Computed values

Crystal  Symmetry  Case  Functional  Remark  Result  experiment
Ta5VC6  C2/m, #12  -  BEEF-vdW  -  density of states within about 0.4 eV of the Fermi level 0.391 states/eV per atom  -
GaInZnSe3Te  P1, #1  +2.4% [100] uniaxial strain  r²SCAN  -  hole mass (harmonic mean over directions) 0.340 m_e; energy relative to the unstrained cell 1.541 meV/atom; uniaxial stress, positive in tension 0.819 GPa  -
AlNi6Fe5  Immm, #71  -  PBEsol+DMFT  -  largest lasting moment of a d shell in the paramagnet 2.149 μB; largest instantaneous moment of a d shell 2.535 μB  -
Ga5Mn2  P4/mbm, #127  under biaxial strain of +2.4% in the (110) plane  r²SCAN  -  density of states within about 0.4 eV of the Fermi level 0.428 states/eV per atom; spin polarisation near the Fermi level -3.39 %; largest spin moment on one atom 3.232 μB  unstrained Ga5Mn2 (P4/mbm): ordered moment 1.777 μB (for Mn, neutron diffraction)
ordered Hf0.125Ti0.875O2  P1, #1  -2% [001] uniaxial strain  LDA  -  calculated band gap 2.25 eV  -
Co7Mn  Fm-3m, #225  under biaxial strain of -1% in the (001) plane  PBEsol  -  net magnetic moment 1.43 μB/atom  -
InScS3  P2/m, #10  -  r²SCAN  -  volume 27.9 Å³/atom  -
Zn3Ta2Zr  P4/mmm, #123  -  PBEsol  -  volume 16.2 Å³/atom  -
Ni3Te4  R-3m, #166  -  vdW-DF2  -  volume 24.8 Å³/atom  -
Sc5OsPd4  P4/mmm  -  MS0  -  density of states within about 0.2 eV of the Fermi level 0.481 states/eV per atom  -
HgSbAs  P3m1, #156  -  MS0  -  volume 24.8 Å³/atom  -
In3Tm  Pm-3m, #221  -  rMS-RPBEl  -  density of states within about 0.2 eV of the Fermi level 1.965 states/eV per atom; mean Fermi velocity 2.089 10⁵ m/s; spin polarisation near the Fermi level -77.47 %; largest spin moment on one atom 1.364 μB  -
Fe2Pd  P-3m1  on the lattice of Fe2Ni  HSE12  -  net magnetic moment 2.26 μB/atom  -
Cu3Au-type Pt3Cr  -  -  HSE12s  -  elastic constant C44 156.0 GPa; largest spin moment on one atom 3.695 μB; Poisson's ratio (Hill average) 0.369; longitudinal speed of sound in a polycrystal 3.744 km/s; transverse speed of sound in a polycrystal 1.706 km/s; elastic Debye temperature 232.9 K  ordered moment 2.22 μB (for Cr, 300 K, ordered alloy)
V2PdPtGe2  Pmc21  -  rev-vdW-DF2  not the ground state  density of states within about 0.4 eV of the Fermi level 0.809 states/eV per atom; spin polarisation near the Fermi level 32.50 %; largest spin moment on one atom 0.946 μB  -
Pt3Ni4Ge4  P3m1  +1.6% uniaxial strain along [0001]  PBEsol  -  density of states within about 0.4 eV of the Fermi level 0.457 states/eV per atom; energy relative to the unstrained cell 0.843 meV/atom; uniaxial stress, positive in tension 1.307 GPa  -
ordered Cd0.6Zn0.4Se  Imm2, #44  -  Stillinger-Weber (force field)  -  volume 25.6 Å³/atom  -
Al3NiRu2  P4/mmm, #123  -0.8% [001] uniaxial strain  r²SCAN  -  density of states within about 0.2 eV of the Fermi level 0.535 states/eV per atom; energy relative to the unstrained cell 0.789 meV/atom; uniaxial stress, positive in tension -2.156 GPa  -
Sn6S2OTe3  C2/m, #12  -  r²SCAN  -  formation energy -0.32 eV/atom  -
BaAs2O6  C2/c, #15  +1.5% strain along [001], no Poisson relaxation  r²SCAN  -  energy relative to the unstrained cell 1.303 meV/atom; uniaxial stress, positive in tension 2.395 GPa  -
ZnMg4SSe4  P1, #1  -3% strain along [001], no Poisson relaxation  PBEsol  -  hole mass (harmonic mean over directions) 0.492 m_e; energy relative to the unstrained cell 5.936 meV/atom; uniaxial stress, positive in tension -2.527 GPa  -
Zn2CdMgO4  R3m, #160  under biaxial strain of +3% in the (11-20) plane  SCAN  -  hole mass (harmonic mean over directions) 0.652 m_e  -
Au3SrBa  Amm2, #38  at p = 6 GPa  PBEsol  -  calculated band gap 0.00 eV  -
Ta4VMn5  P4/mmm  +2% biaxial strain in the (001) plane  TM  -  calculated band gap 0.00 eV  -
PbCs2F2Cl4  I4/mmm, #139  -  r²SCAN  -  calculated smallest direct gap 2.158 eV  -
CdCs2GeTe4  I-42m, #121  -  GW (G0W0@PBEsol)  -  calculated band gap 1.87 eV  -
ordered In0.25Sc0.75N  R3m, #160  under biaxial strain of +3.6% in the (0001) plane  GW (G0W0@r2SCAN)  -  calculated band gap 2.53 eV  -
Ir4TiGe3  I4/mmm, #139  -  r²SCAN  -  density 14.70 g/cm³; mean distance to the nearest neighbour 2.664 Å; lattice constant a 4.520 Å; lattice constant c 11.44 Å; mean distance from the Ir site to its 8 nearest neighbours 2.674 Å  -
Na2TaBiSe6  R-3  -  PET-OMat-S (machine-learned potential)  doubtful: it relaxed to a cell whose proportions differ from the given one's by over 8%  volume 27.3 Å³/atom  -
ilmenite-type zinc tin trioxide  -  +1% [0001] uniaxial strain  PBEsol  -  hole mass (harmonic mean over directions) 2.432 m_e; energy relative to the unstrained cell 0.508 meV/atom; uniaxial stress, positive in tension 1.669 GPa  -
NbLi3SeTe3  R3m, #160  -  PBEsol  -  static dielectric constant 5.3  -
D019 Ir3W  -  -  LDA  -  density of states within about 0.2 eV of the Fermi level 0.539 states/eV per atom  -